DFT (r2SCAN) gives trigonal Cd3ZnS3Te [P3m1] (ε_biax = -1.5% in the (0001) plane) a lattice constant a of 4.115 Å, a lattice constant c of 13.99 Å, a density of 5.072 g/cm³, a mean distance to the nearest neighbour of 2.498 Å, a shortest distance from Zn to its first shell of neighbours of 2.326 Å and a longest distance from Zn to its first shell of neighbours of 2.462 Å.
DFT (r2SCAN) predicts that trigonal Pd2In3 [P-3m1] (-2% axial strain in the [11-20] direction) (remark: doubtful: the k-mesh, or the interpolation on it, may be too coarse) has a lattice constant a of 4.557 Å and a lattice constant c of 5.600 Å. Experiment gives unstrained Pd2In3 (P-3m1) a = 4.537, c = 5.508 Å.
DFT (r2SCAN) gives orthorhombic AgAuSn8 [C222] a lattice constant a of 6.479 Å, a lattice constant b of 12.15 Å, a lattice constant c of 6.511 Å, a density of 8.128 g/cm³, a mean distance to the nearest neighbour of 2.897 Å and a shortest distance from Au to its first shell of neighbours of 2.894 Å.
r²SCAN+D3(BJ) gives trigonal ZrSn2S2Se4 [P3m1] a lattice constant a of 3.764 Å, a lattice constant c of 18.34 Å, a density of 5.229 g/cm³ and a mean distance to the nearest neighbour of 2.647 Å.
DFT (r2SCAN) gives Sn2Pb2SSe2Te [Pmm2] a lattice constant a of 4.299 Å, a lattice constant b of 6.167 Å, a lattice constant c of 9.050 Å, a density of 6.708 g/cm³ and a mean distance to the nearest neighbour of 2.914 Å.
DFT (r2SCAN) gives monoclinic HfZr2N [C2] (-1% axial strain in the [100] direction) a lattice constant a of 5.553 Å, a lattice constant b of 9.832 Å, a lattice constant c of 5.254 Å, a density of 8.682 g/cm³, a mean distance to the nearest neighbour of 2.245 Å and a shortest distance from Hf to its first shell of neighbours of 2.227 Å.
hybrid DFT (HSE06) gives monoclinic Cd4MgZnSe5Te [Cm] (ε_biax = -2% in the (001) plane) a lattice constant a of 15.70 Å, a lattice constant b of 4.231 Å, a lattice constant c of 10.51 Å, a density of 5.235 g/cm³, a mean distance to the nearest neighbour of 2.577 Å and a shortest distance from Se to its first shell of neighbours of 2.491 Å.
DFT (r2SCAN) predicts that monoclinic InGaAl4N3P3 [Cm] has a lattice constant a of 18.54 Å, a lattice constant b of 3.554 Å, a lattice constant c of 5.755 Å, a density of 3.744 g/cm³, a mean distance to the nearest neighbour of 2.047 Å and a β of the conventional cell of 90.10 °.
DFT (r2SCAN) gives triclinic AgCuCdSnSeS3 [P1] (ε_biax = +3% in the (010) plane) a lattice constant a of 5.808 Å, a lattice constant b of 5.449 Å, a lattice constant c of 7.326 Å, a density of 4.983 g/cm³, a mean distance to the nearest neighbour of 2.420 Å and a shortest distance from Sn to its first shell of neighbours of 2.458 Å.
DFT (r2SCAN) predicts that trigonal CoPdNi4 [P3m1] has a lattice constant a of 2.540 Å, a lattice constant c of 12.29 Å, a density of 9.674 g/cm³, a mean distance to the nearest neighbour of 2.461 Å, a shortest distance from Pd to its first shell of neighbours of 2.540 Å and a longest distance from Pd to its first shell of neighbours of 2.655 Å.
DFT (r2SCAN) gives trigonal NaInSe2 [P-3m1] a lattice constant a of 3.980 Å, a lattice constant c of 7.057 Å, a density of 5.072 g/cm³, a mean distance to the nearest neighbour of 2.839 Å, a shortest distance from In to its first shell of neighbours of 2.776 Å and a longest distance from In to its first shell of neighbours of 2.776 Å.
DFT (r2SCAN) predicts that orthorhombic ZrInSn [Cmcm] has a lattice constant a of 4.170 Å, a lattice constant b of 15.57 Å, a lattice constant c of 4.197 Å, a density of 7.915 g/cm³ and a mean distance to the nearest neighbour of 2.971 Å.